Calculated properties

Within DFT-HSE06, Sc3Ag2Zn3 in P-62m is found to have a computed band gap of 0.00 eV.
RbLaIn2Cl6 in R3 (+0.8% biaxial strain in the (10-10) plane) was studied in PET-OMat-S (machine-learned potential), where its energy relative to the unstrained cell equals 0.145 meV/atom and its mean in-plane stress, positive in tension equals 0.077 GPa.
Within DFT-PBEsol, YZn6Sb in P4/mmm (on the lattice of YPd6Sb) is found to have a density of states within about 0.2 eV of the Fermi level of 0.468 states/eV per atom.
HfPdCoSi2 in I-4m2 was studied in PET-OMat-S (machine-learned potential), where its bulk modulus equals 173 GPa.
Ir3In in Pm-3m (on the lattice of Pt3In) was studied in DFT-r2SCAN (remark: without LO-TO splitting), where its highest zone-center phonon equals 179 cm-1.
Within DFT-HSE06, VPd6In in P4/mmm is found to have a computed band gap of 0.00 eV.
As2S2Se in R-3m (on the lattice of Sb2S2Se) was studied in r2SCAN+D3(BJ) (remark: without LO-TO splitting), where its highest zone-center phonon equals 264 cm-1.
Within PET-OMat-S (machine-learned potential), Ge3SeTe2 in P3m1 (remark: without LO-TO splitting) is found to have a highest zone-center phonon of 179 cm-1.
TaV2SiC4 in P3m1 (at 4.5 GPa) was studied in DFT-HSE06, where its volume equals 11.4 Å³/atom.
FeAl in Imma (+1% biaxial strain in the (001) plane) was studied in PET-OMat-S (machine-learned potential), where its energy relative to the unstrained cell equals 1.758 meV/atom and its mean in-plane stress, positive in tension equals 2.257 GPa.
Nb6IrAl in Pm-3 was studied in MS-B86bl, where its density of states within about 0.2 eV of the Fermi level equals 0.876 states/eV per atom.
Within HSEsol, MgAg2SnSe4 in I-42m (+1% biaxial strain in the (100) plane) is found to have a lowest optical phonon at the zone centre (negative if imaginary) of 38.23 cm⁻¹.
Ta5VSn6 in C2/m was studied in GAM, where its density of states within about 0.4 eV of the Fermi level equals 0.605 states/eV per atom.
Within vdW-DF3-opt1, SrS in P63/mmc is found to have a volume of 27.0 Å³/atom. As measured, SrS (Fm-3m) has a volume of 27.26 Å³/atom (diffraction).
W4Cu3 in P6/mmm was studied in TASK, where its density of states within about 0.2 eV of the Fermi level equals 0.750 states/eV per atom.
RbNS3 in R3m was studied in DFT-r2SCAN, where its formation energy equals -0.07 eV/atom.
Within r2SCAN+D4, Mg2SiTe4 in I-42m is found to have an electron effective mass of 0.63 m_e.
Within DFT-r2SCAN, In2HfN3 in P-3m1 is found to have a volume of 12.6 Å³/atom.
Within DFT-PBEsol, Ba2Mg3CdGe4 in C222 is found to have a mean distance from Cd to its 4 nearest neighbours of 2.812 Å.
Cu2SnBr6 in R-3 was studied in r2SCAN+D3(BJ)-ATM, where its volume equals 27.3 Å³/atom.
Within rMS-RPBEl, Mg6InSn in P4/mmm is found to have a computed band gap of 0.00 eV.
Within DFT-r2SCAN, Ti4AuAsC2 in P-6m2 (on the lattice of Ti4AuAsN2) is found to have a density of states within about 0.2 eV of the Fermi level of 0.655 states/eV per atom.
Within DFT-PBEsol, Mg6SSe2Te3 in Pm (-2.4% biaxial strain in the (100) plane) is found to have a computed smallest direct gap of 1.823 eV.
Within PET-OMAD-S (machine-learned potential), Mg2Y3Sn in P-3m1 is found to have a volume of 25.7 Å³/atom.
Within rVV10, Hf2SnSSe5 in P3m1 is found to have a computed band gap of 0.40 eV.
ordered Sr0.5Ca0.5O in R-3m was studied in vdW-DF-C09, where its electron effective mass equals 0.51 m_e.
Within DFT-PBEsol, Ru3Ir in P-6m2 is found to have a formation energy of -0.03 eV/atom.
Zr3CuPtNiAl3 in P-6 was studied in DFT (LDA) (remark: doubtful: the average over energy may be far from the value at the Fermi level itself, and can even change the other way), where its density of states within about 0.2 eV of the Fermi level equals 0.540 states/eV per atom.
CaPd2Ga3 in P6/mmm was studied in DFT-PBEsol, where its resistivity times mean free path, ρλ (in the basal plane) equals 10.97 10⁻¹⁶ Ω m², its resistivity times mean free path, ρλ (along c) equals 10.65 10⁻¹⁶ Ω m², its Poisson's ratio (Hill average) equals 0.302, its longitudinal speed of sound in a polycrystal equals 4.754 km/s, its transverse speed of sound in a polycrystal equals 2.532 km/s and its elastic Debye temperature equals 325.1 K.
CuHg2As2O8 in P-1 was studied in DFT-HSE06, where its magnetic moment equals 0.08 μB/atom.
RhSn2 in I4/mcm (+2% biaxial strain in the (001) plane, other dimensions held) was studied in HISS, where its lowest optical phonon at the zone centre (negative if imaginary) equals 83.95 cm⁻¹.
Within DFT (LDA), SO2 in P212121 is found to have a lowest optical phonon at the zone centre (negative if imaginary) of 64.44 cm⁻¹.